Computed values

Within TPSS, FeNiP (#189) (in the FeNiAs lattice) is found to have a D(E) averaged from about 0.2 eV below to about 0.2 eV above EF of 0.885 states/eV per atom, a spin polarization near the Fermi level of -35.64 % and a highest spin moment of any atom of 2.243 μ_B.

When HfSiO4 (hafnon (zircon structure), I41/amd) is measured, the formation enthalpy is -2050.6 kJ/mol (298 K, drop solution calorimetry). Within SevenNet-l3i5 (machine-learned potential), hafnium orthosilicate (HfSiO4) (#115) is found to have a ΔEf of -2.6 eV atom⁻¹.

TiFeCoGe (#216) (in the CrFeCoGe lattice) was studied in MACE-MPA-0 (machine-learned potential), where its longitudinal acoustic velocity (polycrystalline average) equals 6.986 km s⁻¹, its transverse sound velocity vt of the polycrystalline aggregate equals 3.493 km s⁻¹ and its elastic Debye temperature θD equals 513.2 K.

Within PBEsol+SOC, U2N2Te (#164) (remark: doubtful) is found to have a calculated E_gap of 0.0 eV.

Within DFT-PBEsol, LaV2O6 (C2/m) is found to have a shortest V nearest-neighbour distance of 1.643 Å and a maximum first-shell bond length around vanadium of 1.960 Å.

In the lab, PbO (P4/nmm) shows a volume of 19.65 Å³/atom (30 K, diffraction). PbO (Fm-3m) was studied in PET-OMat-S (machine-learned potential), where its V/N equals 18 Å³/atom.

Within DFT-r2SCAN, V3PtB4 (#47) ((001) biaxial strain, ε = -3%) is found to have a lattice parameter a of 2.886 Å, a unit cell dimension b of 3.015 Å, a lattice constant c of 8.438 Å, a theoretical density of 8.844 g/cc, a mean distance to the closest neighbouring atom of 1.990 Å and a shortest Pt nearest-neighbour distance of 2.411 Å.

Within HSE06+D3(BJ), CuScTe2 (#6) (in the CuAlTe2 lattice) is found to have a calculated smallest valence-to-conduction band gap at the same k-point of 2.147 eV.

Within DFT-HSE06, Si2CN4 (#41) (uniaxial strain ε = -0.5% along [010]) is found to have a calculated smallest valence-to-conduction band gap at the same k-point of 5.874 eV, a harmonic average of the effective mass of holes over crystal directions of 1.822 m0, an elastic strain energy of 0.388 meV/atom and a stress along the uniaxial loading direction (positive for tension) of -1.844 GPa.

Within N12, AgCu7 (Fm-3m) is found to have a D(E) averaged from about 0.2 eV below to about 0.2 eV above EF of 0.301 states/eV per atom, a GH of 50.28 GPa, a Hill-averaged Young's modulus of 133.6 GPa, a C11 of 165.8 GPa, a C12 of 111.9 GPa and a C44 of 76.23 GPa.

Within r²SCAN+D3(BJ), Na2La2SbCl5 (#139) (at p = 0.5 GPa) is found to have a lattice parameter a of 6.099 Å, a lattice constant c of 17.69 Å, a theoretical density of 3.143 g/cc, a mean distance to the closest neighbouring atom of 2.870 Å, a shortest La nearest-neighbour distance of 2.739 Å and a maximum first-shell bond length around lanthanum of 3.050 Å.

KBaAs (#189) was studied in DFT-HSE06, where its V/N equals 35 Å³/atom.

CCl3F3Ge (#12) was studied in DFT (LDA), where its ΔEf equals -1.4 eV atom⁻¹.

Within DFT-HSE06, zircon-type ScVO4 (I41/amd) (+3% biaxial strain in the (110) plane, other dimensions held) (remark: doubtful: two programs disagree under PBEsol) is found to have an elastic strain energy of 22.29 meV/atom.

Within DFT-r2SCAN, Cd5BeS3Se3 (P3m1) is found to have a V/N of 25 Å³/atom.

Within MACE-MPA-0 (machine-learned potential), FeRuPt4Ni4 (#99) is found to have a V/N of 13 Å³/atom.

MgInFeCl6 (P312) was studied in DFT-PBEsol, where its magnetic moment equals 0.4 μB/atom.

Within DFT-r2SCAN, HgZnSSe (P2/m) is found to have a ΔEf of -0.3 eV atom⁻¹.

Within DFT-r2SCAN, SnGe3 (#115) is found to have a minimum optical phonon frequency ω_min at the Γ point (imaginary modes negative) of 67.84 1/cm.

Pt5Al7 (#38) (in the Ag5Al7 lattice) was studied in HSE12, where its D(E) averaged from about 0.4 eV below to about 0.4 eV above EF equals 0.302 states/eV per atom.

TaPCl (#8) ((001) biaxial strain, ε = +2%) was studied in r²SCAN+D3(BJ), where its D(E) averaged from about 0.2 eV below to about 0.2 eV above EF equals 0.239 states/eV per atom, its elastic strain energy equals 6.820 meV/atom and its average in-plane stress (tensile positive) equals 2.946 GPa.

Sr2CrNbO6 (C2/m) (no spin) was studied in LDA+U (remark: doubtful: it includes the strain energy of another functional's geometry), where its E − E(FM start) equals 2861 meV per Cr atom.

Within DFT-PBEsol, In2TaNbO8 (#3) ((010) biaxial strain, ε = -2.4%) is found to have a V/N of 12 Å³/atom.

Ru4IrNiAl6 (#99) was studied in DFT-HSE06 (remark: doubtful: it includes the strain energy of another functional's geometry), where its ΔEf equals -0.9 eV atom⁻¹.

Within DFT-r2SCAN, K3NaCl8F4 (#139) is found to have a conduction-band effective mass of 0.57 m0.

Li3RhO4 (#139) was studied in AM05 (remark: doubtful: it includes the strain energy of another functional's geometry), where its ΔEf equals -1.2 eV atom⁻¹.

As measured, unstrained Bi (R-3m) has a smallest direct gap of 0.01 eV (0 K, L-point gap of a semimetal, indirect band overlap). rhombohedral bismuth (#166) ((10-10) biaxial strain, ε = -1%) was studied in WC, where its calculated E_gap equals 0.0 eV.

C2H6N10S2 (P-1) (-0.5% biaxial strain in the (001) plane) was studied in HSE06+D3, where its calculated smallest valence-to-conduction band gap at the same k-point equals 3.472 eV, its elastic strain energy equals 0.208 meV/atom and its average in-plane stress (tensile positive) equals -0.241 GPa.

Within MACE-MPA-0 (machine-learned potential), Y2ScGaN4 (Fmmm) is found to have a compression modulus of 172 GPa.

Fe7Al (I4/mmm) (+3.6% biaxial strain in the (001) plane, other dimensions held) was studied in DFT-PBEsol, where its D(E) averaged from about 0.2 eV below to about 0.2 eV above EF equals 0.876 states/eV per atom, its spin polarization near the Fermi level equals -17.97 %, its highest spin moment of any atom equals 2.366 μ_B, its MAE (positive for easy axis) equals -0.023 meV/atom, its Ku equals -0.316 MJ/m³ and its orbital moment m_orb of the most strongly magnetic element equals 0.055 μ_B.

Within DFT-HSE06, Hg2Cd3Te5 (#160) ((11-20) biaxial strain, ε = +2%) is found to have a V/N of 36 Å³/atom.

V3PbC (#63) was studied in DFT-r2SCAN, where its V/N equals 14 Å³/atom.